Calculated properties

r²SCAN+rVV10 predicts that Cr4 P3 Sb2 (P-1) has a cell volume per atom of 17.6 A^3/atom. r²SCAN gives WNiRu (P-6m2) a cell volume per atom of 13.2 A^3/atom. r²SCAN+rVV10 predicts that As1 B21 Ca3 F1 Li3 Na1 (P4/mmm) has a cell volume per atom of 10.7 A^3/atom. r²SCAN gives intermetallic LiHgPb2 (Cmmm) a cell volume per atom of 24.7 A^3/atom. r²SCAN predicts that Bi3InIr4O14 (R-3m) has a cell volume per atom of 12.2 A^3/atom. r²SCANh predicts that Cs2Au2CdBi2 (C2/m) has a cell volume per atom of 46.4 A^3/atom. r²SCAN+rVV10 predicts that Al2 S1 Te2 (P2_1/c) has a cell volume per atom of 30.8 A^3/atom. r²SCAN+U+rVV10 predicts that chromium tin oxide (Cr2SnO5) (C2/c) has a cell volume per atom of 10.5 A^3/atom. r²SCAN+rVV10 gives intermetallic Sc2Pd5Bi3 (Pc) a cell volume per atom of 20.8 A^3/atom. r²SCAN predicts that intermetallic Ti4Mn (R-3c) has a cell volume per atom of 16.8 A^3/atom. PBEsol gives intermetallic CrRuPt4 (Pmmm) a cell volume per atom of 14.2 A^3/atom. r²SCAN+U predicts that Fe1 Lu1 Mn2 O9 Sr2 (Pnma) has a cell volume per atom of 11.2 A^3/atom. HSEsol gives intermetallic Cs2HgSn (Cmcm) a cell volume per atom of 44.6 A^3/atom. r²SCAN gives calcium aluminum phosphide (CaAl5P3) (P2_1/m) a cell volume per atom of 20.4 A^3/atom. r²SCAN+rVV10 gives Zr2S5 (Cmcm) a cell volume per atom of 24.0 A^3/atom. r²SCAN gives B20 NiSi (P213) a cell volume per atom of 11.1 A^3/atom. When NiSi (Pnma) is measured, the volume is 12.09 Å³/atom (diffraction).